DFT results

Compound, Symmetry, Case, Functional, Remark, Result, measured
ilmenite NaSbO3 (10-11) surface, R-3, 13.5-Å-thick slab, PBE0@PBE, -, ionization potential 8.10 eV, -
trigonal PtSeTe (11-20) surface, P3m1, 3.9-Å-thick slab, MACE-MPA-0 (machine-learned potential), -, surface energy 0.41 J/m², -
2H-Ge (11-20) surface, -, "hydrogen-terminated film, 4.1 Å thick", SCAN, doubtful: it includes the strain energy of another functional's geometry, surface energy relative to the bulk and H2 molecules 0.345 J/m², -
orthorhombic WCrGe2Si2 (010) surface, Amm2, 6.9-Å-thick slab, PBE, doubtful, surface energy 1.78 J/m², -
rhombohedral VS2, R-3m, "2D form, 3-layer slab", PBE+D3(BJ), -, cleavage energy 0.59 J/m², -
trigonal Pb3SnGe2P6, P31m, -, PBE+D3(BJ), -, volume 27.8 Å³ per atom, -
trigonal LiAuSn2, P-3m1, "substitutional Cd impurity at the Li site, 1 of 9 replaced", PBEsol, -, substitution energy 0.73 eV, -
monoclinic IrPt3Si4, Pm, "substitutional Ga impurity at the Si site (site 1 of 4), Ga doping level: 12.5%", r2SCAN, -, lattice constant a 5.494 Å; lattice constant b 3.591 Å; lattice constant c 6.058 Å; mean distance from the doped site to its 8 nearest neighbours 2.630 Å; change in volume per atom 0.736 %, -
tetragonal MgPb (110) surface, P4/mmm, 10.4-Å-thick slab, PBE, -, surface energy 0.41 J/m², -
monoclinic CdCN2, C2/m, -, LDA, -, volume 12.7 Å³ per atom, CdCN2 (R-3m): volume = 13.10 Å³/atom (diffraction)
tetragonal CuO, P42/mmc, "substitutional N impurity at the O site, N doping level: 25%", PBE, -, lattice constant a 2.942 Å; lattice constant c 5.118 Å; mean distance from the doped site to its 4 nearest neighbours 1.916 Å; change in volume per atom -1.497 %, -
monoclinic WMoS2Te2, Pm, "2D form, 1 ML", optB88-vdW, doubtful: it includes the strain energy of another functional's geometry, formation energy -0.48 eV per atom, -